Computed values

compound, space group, case, functional, remark, result, experiment
Ni2SiO4 spinel, -, "biaxial ε∥ = +3%, (001) plane", DFT-PBEsol, -, atomic volume 9.5 Å³/atom, "unstrained Ni2SiO4 (Fd-3m): volume = 9.30 Å³/atom (293 K, diffraction)"
Ga2AuPdCa, I-4m2, at a pressure of 2.5 GPa, DFT-HSE06, -, calculated bandgap 0.00 eV, -
SbAs3Se6, P21/m, uniaxially strained by -0.8% along [100], rev-vdW-DF2, -, electron band mass 0.20 m0, -
Sn4CoMn3, P4/mmm, -, DFT-PBEsol, -, electronic density of states near the Fermi level (within about 0.2 eV) 0.665 states/eV per atom; spin polarisation near the Fermi level -20.71 %; max. atomic spin moment ms 3.154 μ_B; MAE per atom (> 0 for easy axis) -0.010 meV atom⁻¹; MAE density (easy axis if positive) -0.100 MJ/m³; M_orb for the most magnetic atomic species 0.040 μ_B, -
C3H3IN2O3, P21/m, -, DFT (LDA), doubtful, electron band mass 4.66 m0, -
Ti, P6/mmm, "+1% uniaxial deformation along [0001], cell otherwise fixed", DFT-r2SCAN, -, avg. NN distance rNN 2.709 Å; minimum first-shell coordination distance d_min of Ti 2.637 Å; longest center-to-vertex distance in the Ti coordination polyhedron 2.998 Å, -
CuMgRbTe2, I-4m2, -, DFT-HSE06, -, cell parameter a 4.436 Å; unit-cell parameter c 15.49 Å; density 4.668 g/cc; avg. NN distance rNN 2.978 Å; minimum first-shell coordination distance d_min of Mg 2.761 Å; longest center-to-vertex distance in the Mg coordination polyhedron 3.137 Å, -
Sr2C3, Pnnm, -, DFT-PBEsol, -, heat of formation -0.04 eV per atom, -